Calculated properties

LiSbSe2 (Pnma) was studied in r2SCAN+rVV10, where its mass density equals 4.75 g cm⁻³, its energy relative to competing phases equals 7 meV per atom and its cohesive energy E_c equals 3.17 eV/atom.
Within r2SCAN, the (112) surface of tetragonal Ce1 Ni2 Si2 (I4/mmm, #139) is found to have a γ_surf of 1.62 J m-2.
Ca2SiS4 (Pnma) was studied in PBEsol ΔSCF, scaled to measurement, where its estimated lowest 4f→5d absorption energy of Ce³⁺ equals 2.79 eV.
The (11-3) surface of monoclinic Al3 Au2 Y1 (C2/m, #12) was studied in the study of adsorption in HSE06+D4 (starting from r2SCAN's structures), where its OH adsorption energy (HSE06+D4) equals -1.67 eV, its ΔE_ads of Cl (HSE06-D4) equals -2.02 eV and its ΔΔE_ads(Cl − OH) with the D4-corrected HSE06 hybrid functional equals -0.35 eV.
Within r2SCAN, Mg2Ag3Ga (Cmmm) is found to have a formation enthalpy of -0.13 eV/atom.
Within r2SCAN+rVV10, tetragonal Mn2 Ni1 (I4/mmm, #139) is found to have a mass density of 7.24 g cm⁻³, an energy relative to competing phases of 2 meV per atom, a cohesive energy E_c of 4.14 eV/atom and a D(E_F) of 0.72 per eV per atom.
A neutral Te vacancy in Bi2W3O10(TeO3)2 (C2/c) was studied in r2SCAN+rVV10, where its total magnetic moment change ΔM upon vacancy formation equals 2 Bohr magnetons.
Within r2SCAN, V_Zn⁰ in tetragonal Pr1 Rh2 Zn4 (I4/mmm, #139) (Zn-rich) is found to have a formation energy of 0.32 eV.
The (001) surface of tetragonal Pd1 Ta1 (P4/nmm, #129) was studied in r2SCAN, where its adsorption energy E_ads of O at the r2SCAN level equals -0.70 eV.
Within r2SCAN+rVV10, without spin-orbit coupling, averaged at 300 K, over all directions, tetragonal Be1 Cd1 Se2 (P-4m2, #115) is found to have a ⟨m_h*⟩ of 0.62 m_e.
cubic Laves phase LaOs2 was studied in r2SCAN+rVV10, where its crystal elongation from the Wulff construction equals 1, its flatness of the Wulff construction equals 1, its dominant facet family's share of the equilibrium crystal shape (ECS) area equals 55 %, its area-weighted mean surface energy from the Wulff construction equals 1.78 J m-2, its formation energy of a 5 nm nanoparticle equals 0.253 eV/atom and its Wulff shape sphericity Ψ equals 0.95.
Within r2SCAN+D4, rhombohedral Ge1 I2 Th2 (R-3m, #166) is found to have a magnetic moment per atom of 0.00 μ_B/atom.
ε-tantalum(III) nitride (P-62m, #189) was studied in r2SCAN+rVV10, where its shear modulus equals 203 GPa and its E equals 505 GPa. Experimentally, it has a Young's modulus of 575.65 GPa (ε, 293 K).
The (1-20) surface of OsBe7Ge8As16 (P1) was studied in r2SCAN, where its γ_surf equals 0.78 J m-2.
Within r2SCAN+rVV10, interstitial Zn in Hg2CdSe3 (Cc) is found to have a change in total magnetization of the cell upon insertion of one Zn atom of 0.00 Bohr magnetons.
The (210) surface of HfTiSb (Pnma) was studied in r2SCAN (remark: on (210), next to Hf and Ti), where its final-state energy for H2O dissociation onto adjacent sites (r2SCAN) equals -3.48 eV.